When GaIn2P2As (space group P3m1) (+1% biaxial strain in the (10-10) plane) is calculated with PET-OMAD-S (machine-learned potential), the volume is 24.8 Å³ per atom.

We ran PBEsol on Mo2W (space group Fmmm) and found that its lattice constant a is 3.139 Å, its lattice constant b is 4.439 Å, its lattice constant c is 13.34 Å, its density is 13.43 g/cm³, its mean distance to the nearest neighbour is 2.715 Å and its shortest distance from W to its first shell of neighbours is 2.718 Å.

When TaNbW2Se8 (space group Pmm2) (+1.6% biaxial strain in the (010) plane, other dimensions held) is calculated with rev-vdW-DF2 (remark: doubtful), the density of states within about 0.4 eV of the Fermi level is 0.376 states/eV per atom.

We ran PBE on Ta2NaKO6 (space group P4/mmm) and found that its lattice constant a is 4.005 Å, its lattice constant c is 8.006 Å, its density is 6.725 g/cm³, its mean distance to the nearest neighbour is 2.161 Å, its shortest distance from O to its first shell of neighbours is 1.982 Å and its longest distance from O to its first shell of neighbours is 2.021 Å.

When hcp Cd (space group P6_3/mmc) (-4.5% biaxial strain in the (0001) plane, other dimensions held) is calculated with PET-OMAD-S (machine-learned potential) (remark: without LO-TO splitting), the top optical phonon is 128 cm⁻¹.

When Y5Ni2Bi (space group I4/mcm) is calculated with PBE (remark: doubtful: it includes the strain energy of another functional's geometry), the energy of formation is -0.46 eV per atom.

When Bi2Pd3Se2 (space group R-3m) is calculated with PBEsol, the density of states within about 0.2 eV of the Fermi level is 0.468 states/eV per atom.

When rock-salt InN (space group Fm-3m) is calculated with PBEsol, the bulk modulus is 179 GPa. Experiment gives it a bulk modulus of 170 GPa.

When a sheet of HfS2 (-2% uniaxial strain along a shortest lattice vector) is calculated with HSEsol, the computed smallest direct gap is 2.722 eV.

When Bi4O4TeSe (space group Cmmm) (+1% uniaxial strain along [010]) is calculated with r2SCAN, the volume is 19.7 Å³ per atom.

We ran LDA on Ta2TiCN2 (space group Pm) (remark: doubtful: it includes the strain energy of another functional's geometry) and found that its energy of formation is -1.14 eV per atom.

We ran PBE on GaIn3Se6 (space group R3) and found that its energy of formation is -0.44 eV per atom.

We ran rev-vdW-DF2 on CuInSn (space group I4mm) and found that its energy of formation is 0.10 eV per atom.

We ran PBE+U on Sn2MnCa2O7 (space group P-42_1m) and found that its net moment is 0.00 μB per atom.

When ZnMgSi2O6 (space group R3) is calculated with r2SCAN, the hole mass (harmonic mean over directions) is 2.204 m_e, the shear modulus (Hill average) is 110.0 GPa, the Young's modulus (Hill average) is 281.2 GPa, the elastic constant C11 is 460.5 GPa and the elastic constant C12 is 160.2 GPa.

When LaAl2ScO6 (space group P3m1) is calculated with MACE-MPA-0 (machine-learned potential), the volume is 11.3 Å³ per atom.